{"compound": "rock-salt ZrN", "space_group": "Fm-3m", "observed": "band gap 0 eV (a metal, no gap)", "method": "WC", "calculated band gap [eV]": 0.00}
{"compound": "Cu3 Ni2 Pt2 Ru1", "space_group": "I4mm", "method": "DFT-PBEsol", "mean atomic volume [Å³/atom]": 12.4}
{"compound": "Cu6 Ta7", "space_group": "R-3m", "system": "Hf(Ta) (12-fold site), 1 in 28", "method": "HSEsol", "DOS within ~0.4 eV of EF [states/eV per atom]": 0.544}
{"compound": "As2 Ni4 Yb1", "space_group": "P42/mnm", "system": "(001) surface plane, 9.2 Å film", "method": "DFT-PBEsol", "vacuum work function [eV]": 4.28}
{"compound": "Au2 Ca1 Mg2", "space_group": "P4/mmm", "system": "neutral V(Ca), 30-atom cell", "method": "DFT (r2SCAN)", "DOS within ~0.4 eV of EF [states/eV per atom]": 0.414}
{"compound": "Rb2TeO4", "space_group": "I4/mmm", "system": "neutral O vacancy (next to 1 Te), 35-atom cell", "method": "hybrid DFT (HSE06)", "calculated largest Eg near the Fermi energy [eV]": 3.253, "calculated occupied-unoccupied gap [eV]": 3.253}
{"compound": "As2 Ba1 Ru2", "system": "thin (101)-oriented layer, about 8 Å thick (on the ordered crystal's own axes), with P for the outermost As", "method": "DFT-PBEsol", "DOS within ~0.2 eV of EF [states/eV per atom]": 0.826}
{"compound": "Be2HgZnTe4", "space_group": "P3m1", "method": "PET-MAD-S 1.6 (machine-learned potential)", "remark": "without LO-TO splitting", "maximum zone-center phonon frequency (no LO-TO splitting) [cm⁻¹]": 473}
{"compound": "La1 Na2 S3 Te1 Y1", "space_group": "Pm", "method": "DFT-PBEsol", "G_VRH [GPa]": 23.14, "Hill-averaged Young's modulus [GPa]": 57.94, "highest zone-center phonon frequency of the computed cell [cm⁻¹]": 248.9, "Na2LaYS4–Na2LaYTe4 mixing energy (P2/m endmembers as reference) [meV atom⁻¹]": 37.39, "Poisson's ratio (Voigt–Reuss–Hill average)": 0.252, "polycrystalline longitudinal sound velocity [km/s]": 4.164}
{"compound": "ordered Rb0.8K0.2H", "space_group": "R-3m", "system": "(11-20) surface plane, 8.3 Å film", "method": "DFT (LDA)", "remark": "doubtful: it includes the strain energy of another functional's geometry", "surface energy [J/m²]": 0.31}
{"compound": "Ni1 Rh1 Zn2", "space_group": "Fm-3m", "system": "(110) surface plane, 6.2 Å film", "method": "BLYP", "DOS within ~0.2 eV of EF [states/eV per atom]": 0.603}
{"compound": "hexagonal Mn3Ge", "observed": "ordered moment 2.4 μB (D0_19, for Mn, 77 K, composition Mn3.4Ge)", "method": "HSE12s", "DOS within ~0.4 eV of EF [states/eV per atom]": 0.481, "electron spin polarization in an energy window around EF [%]": -58.63, "largest single-site spin moment (m_max) [μ_B]": 4.187}